Calculated properties

Within HSEsol, CaO2 (calcium peroxide) (space group No. 63) (biaxially strained by +3% in the (001) plane) is found to have a calculated band gap of 4.3 eV.
Within HSE12, BiLu2AsO8 (space group No. 5) (biaxially strained by +1.2% in the (001) plane) (remark: doubtful: the cells may differ in a second way, such as a distortion that only some of them made, so their differences needn't come from the stated change) is found to have a calculated band gap of 3.6 eV.
Within LAK, BeBaSbH (space group No. 156) is found to have a calculated band gap of 1.7 eV.
Ag3AsSe4 (space group No. 215) was studied in r2SCAN, where its calculated band gap equals 0.0 eV.
Cd2Hg2ZnS5 (space group R3m) (+0.75% biaxial strain in the (0001) plane) was studied in r2SCAN+D4, where its calculated band gap equals 0.6 eV.
Within M06, BaZrS3 (barium zirconium sulfide) (space group No. 65) is found to have a calculated band gap of 2.3 eV. In experiments on BaZrS3 (Pnma), the band gap is 1.94 eV (powder).
Within PBEsol+D3, SrGa2Se2Te2 (space group Cccm) (on the lattice of BaGa2Se2Te2) is found to have a calculated band gap of 1.1 eV.
Al2NP (space group No. 160) (under 5 GPa) was studied in HSE06, where its calculated band gap equals 0.3 eV.
Pt2Na4S2TeSe (space group No. 8) was studied in PBEsol, where its calculated band gap equals 0.5 eV.
In2Hf2N (space group No. 166) (under 8 GPa) was studied in HSE12, where its calculated band gap equals 0.0 eV.
Within r2SCAN+rVV10, D022 hafnium trialuminide is found to have a calculated band gap of 0.0 eV.
Within HISS, NaTbO2 (space group I41/amd) (-1% biaxial strain in the (001) plane) is found to have a calculated band gap of 5.8 eV.
HgCdSe2 (space group No. 156) (superlattice with 3/3 periodicity) was studied in SCAN0, where its calculated band gap equals 1.2 eV.
Within GW (G0W0@HSE06), Ge2Si (space group No. 156) (-2.25% biaxial strain in (0001), no Poisson relaxation) is found to have a calculated band gap of 0.9 eV.
Within PBEsol, AgLiSe (space group No. 216) (remark: doubtful: the gap is so narrow that the bands may be crossed or inverted) is found to have a calculated band gap of 0.1 eV.
Sn3SSe5 (space group No. 156) (in the unit cell of Pt3SSe5) was studied in rVV10, where its calculated band gap equals 0.0 eV. Experiment gives unstrained Sn3SSe5 (alloy, P-3m1) an optical gap of 1.41 eV (300 K, piezoreflectance).
Within HSE06, NaTaF6 (sodium hexafluorotantalate) (space group No. 225) is found to have a calculated band gap of 8.6 eV.
SiO2 (silicon dioxide) (space group No. 72) was studied in vdW-DF-cx, where its calculated band gap equals 5.6 eV. As measured, SiO2 (quartz, P3121) has a band gap of 9.0 eV (approximate).
Y3AlHf2N4 (space group Cm) was studied in rVV10, where its calculated band gap equals 0.0 eV.
Within HSE06, MgCu2SiSe2Te2 (space group No. 5) is found to have a calculated band gap of 1.9 eV.
Within SCAN, RbYTe2 (space group R3m) is found to have a calculated band gap of 1.8 eV.
CaCsBrCl2 (space group No. 127) was studied in HSE06, where its calculated band gap equals 6.3 eV.
CsFrBr2Cl2 (space group No. 2) was studied in B3PW91, where its calculated band gap equals 3.8 eV.
W5Mo3 (space group Im-3m) (on the lattice of Ta5Mo3) was studied in r2SCAN, where its calculated band gap equals 0.0 eV.
Within HSE06, Ni2TiGe (space group No. 194) (in the unit cell of ZrNi2Ge) is found to have a calculated band gap of 0.0 eV.
Within HSEsol, WTaS2Se2 (space group No. 156) is found to have a calculated band gap of 0.0 eV.
Sr2CN2F2 (space group No. 164) (-1% uniaxial strain parallel to [1-100]) was studied in optB88-vdW, where its calculated band gap equals 3.8 eV.
Within r2SCAN+rVV10, NiAuBaAs2 (space group No. 119) is found to have a calculated band gap of 0.0 eV.
Within HSE12, Hf4SrBa3O12 (space group No. 38) is found to have a calculated band gap of 5.9 eV.
cinnabar-type mercuric selenide (in the unit cell of CdSe) was studied in HSEsol, where its calculated band gap equals 1.2 eV. In the lab, unstrained HgSe (F-43m) shows a band gap of 0.0 eV (zero-gap material).
Within HISS, ZnO (space group I4/m) is found to have a calculated band gap of 3.7 eV. In experiments on ZnO (P63mc), the band gap is 3.2 eV (bulk).
Within LDA, double perovskite ReBa2LiO6 is found to have a calculated band gap of 1.9 eV.